Calculated properties

At the rev-vdW-DF2 level, PbTe [Cmcm] shows a hole effective mass m_h* harmonically averaged over directions of 0.173 m_e. Experimentally, PbTe (rock salt, Fm-3m) has a hole mass of 0.2 m_e.
According to SCAN, SnTiBa2O6 [#123] ((110) plane strained biaxially by +2%, remaining dimensions unchanged) has a calculated minimum direct band gap of 2.990 eV.
According to PBE, bcc Sb (remark: doubtful) has a DOS near E_F (about ±0.4 eV) of 0.603 states/eV per atom.
At the r2SCAN level, TiHfSr3O7 [#107] (biaxially strained by +2.4% in the (001) plane) shows a relative change in the (001) interplanar spacing of -1.367 %.
At the PBEsol level, MnTi2SnO6 [R3] shows a cell volume per atom of 11.3 A^3/atom.
According to PET-OMAD-S (machine-learned potential), VSrKO4 [#62] (biaxially strained by +3% in the (100) plane) has an E_strain of 8.885 meV atom⁻¹ and a direction-averaged in-plane stress σ_ip (positive for tension) of 3.008 GPa.
According to GFN1-xTB (tight binding), C3Si2 [#160] (biaxially strained by +1% in the (0001) plane) has a hole effective mass m_h* harmonically averaged over directions of 0.942 m_e.
According to HSE06@PBE, HgPbSSe [#160] (external pressure of 1 GPa) has a calculated bandgap energy of 0.88 eV.
According to LAK, a freestanding sheet of PbSe (+4.8% equibiaxial in-plane strain) has an IP of 5.02 eV.
At the PBE level, TiHfGe2Si2 [#5] (uniaxial strain ∥ [001]: -0.8%) shows a calculated bandgap energy of 0.00 eV.
According to SCAN, antifluorite Rb2Se [#225] (external pressure of 1 GPa) has a cell volume per atom of 40.8 A^3/atom. When Rb2Se (Fm-3m) at ambient pressure is measured, the volume is 42.97 Å³/atom (diffraction).
According to PBEsol, Li2CaGeO4 [I-42m] (-1.5% biaxial strain in the (001) plane) has an E_strain of 2.671 meV atom⁻¹ and a direction-averaged in-plane stress σ_ip (positive for tension) of -2.483 GPa.